Calculated properties

K2MgCrF6 (I4/mmm, tetragonal)
functional: r²SCAN+U
average volume per atom: 14 Å^3/atom

Sn2P2O7 (P-1)
functional: r²SCAN+rVV10
average volume per atom: 15 Å^3/atom

Mo6Cr7 (R-3m)
functional: r2SCAN meta-GGA
average volume per atom: 13 Å^3/atom

Nb4SnC2Te (P-6m2)
functional: r2SCAN meta-GGA
average volume per atom: 16 Å^3/atom

Rb2K6Hg3O (C2/m, monoclinic)
functional: r2SCAN meta-GGA
average volume per atom: 46 Å^3/atom

CeMo2Si2C (P4/mmm)
functional: r2SCAN meta-GGA
average volume per atom: 16 Å^3/atom

Ca2ZrRh3 (Cmmm, orthorhombic)
functional: r2SCAN meta-GGA
average volume per atom: 19 Å^3/atom

Ti4CN2 (Cmcm, orthorhombic)
functional: r2SCAN meta-GGA
average volume per atom: 11 Å^3/atom

PrMg (Pm-3m, cubic)
functional: r2SCAN meta-GGA
average volume per atom: 30 Å^3/atom
experiment: volume 29.32 Å³/atom (diffraction)

RbHP2O6 (C2/c, monoclinic)
functional: r2SCAN meta-GGA
average volume per atom: 15 Å^3/atom

Ni4Pd2O9 (P-3c1, trigonal)
functional: r²SCAN+U
average volume per atom: 10 Å^3/atom

Ti6RhP2 (P-62m, hexagonal)
functional: r2SCAN meta-GGA
average volume per atom: 15 Å^3/atom

Ba2PuO3N (Immm, orthorhombic)
functional: r2SCAN meta-GGA
average volume per atom: 18 Å^3/atom

BaPdO3 (C2/m, monoclinic)
functional: r2SCAN meta-GGA
average volume per atom: 15 Å^3/atom

ScMgSn (P63/mmc, hexagonal)
functional: r2SCAN meta-GGA
average volume per atom: 22 Å^3/atom

Y2NiGa (P21/m, monoclinic)
functional: r2SCAN meta-GGA
average volume per atom: 22 Å^3/atom

Zr3Zn (Pmma)
functional: r2SCAN meta-GGA
average volume per atom: 21 Å^3/atom

Ag(HF2)2F2 (C2/m, monoclinic)
functional: r²SCAN+rVV10
average volume per atom: 11 Å^3/atom

gamma-ammonium silicofluoride
functional: r²SCAN+rVV10
average volume per atom: 8 Å^3/atom
experiment: volume 8.50 Å³/atom (290 K, diffraction)

MnPdGe (Pnma, orthorhombic)
functional: r2SCAN meta-GGA
average volume per atom: 15 Å^3/atom
experiment: MnPdGe (P-62m): volume 15.17 Å³/atom (diffraction)

CaZn(AsO4)F (C2/c, monoclinic)
functional: r2SCAN meta-GGA
average volume per atom: 12 Å^3/atom

K3BAs2 (C2/c, monoclinic)
functional: r²SCAN+rVV10
average volume per atom: 30 Å^3/atom

SrBe2H6 (C2/m, monoclinic)
functional: r2SCAN meta-GGA
average volume per atom: 10 Å^3/atom

HfPd9Sn2 (P4/mmm, tetragonal)
functional: r2SCAN meta-GGA
average volume per atom: 16 Å^3/atom